Calculated properties

| compound | space group | case | method | remark | calculated smallest direct gap [eV] | observed |
|---|---|---|---|---|---|---|
| (1 0 1) Rb₂TeBr₄I₂ surface | I4/m | 19.1 Å film | BEEF-vdW | - | 2.057 | - |
| (0 0 1) K₂TlBr₃ surface | Immm | 13.9 Å film | HSE12 | - | 4.798 | - |
| (1 0 0) Ba₂SbSnP surface | P2₁/m | 22.1 Å film | DFT-r2SCAN | - | 0.359 | - |
| MgH₂OCl₂ | Pnma | - | DFT-HSE06 | - | 6.930 | - |
| ordered WSe₀.₅Te₁.₅ | P2₁/m | sheet, 2 layers | DFT-HSE06 | - | 1.475 | - |
| (11-20) LiAuH₂ surface | R-3m | 11.0 Å film | DFT-HSE06 | doubtful: the k-points may have missed a band edge, or a crossing of bands | 1.885 | - |
| alpha-zirconium nitride chloride | Pmmn | - | evGW0@PBEsol | - | 3.129 | ZrNCl (R-3m): smallest direct gap = 3.4 eV (at an unstated temperature, by optical absorption) |
| (1 0 0) ordered Hg₀.₂Zn₀.₈Te surface | Imm2 | 4.3 Å film | HSE03 | - | 2.675 | - |
| (11-20) calcium nitride chloride surface | P6₃/mmc | 5.4 Å film | DFT-PBEsol | - | 0.845 | - |
| PtGaS | P2₁ | - | DFT-r2SCAN | - | 0.411 | - |
| AgAuAl2O4 | P-6m2 | (11-20) surface, 7.2 Å film | DFT-HSE06 | - | 1.608 | - |
| LiF₂H | R-3m | - | GW (G₀W₀@PBE) | - | 12.44 | - |
| wolframite InTaO4 | P2/c | (001) surface, 7.8 Å film | TPSS | - | 2.874 | - |
| Ga2SeS | P2/m | - | DFT (LDA) | - | 0.944 | - |
| (11-20) ordered AlAs₀.₂₅Sb₀.₇₅ surface | P3m1 | 4.3 Å film | DFT-PBEsol | - | 1.630 | - |
| (11-20) Zr₂Se surface | P6₃/mmc | 3.5 Å film | DFT-HSE06 | doubtful | 0.409 | - |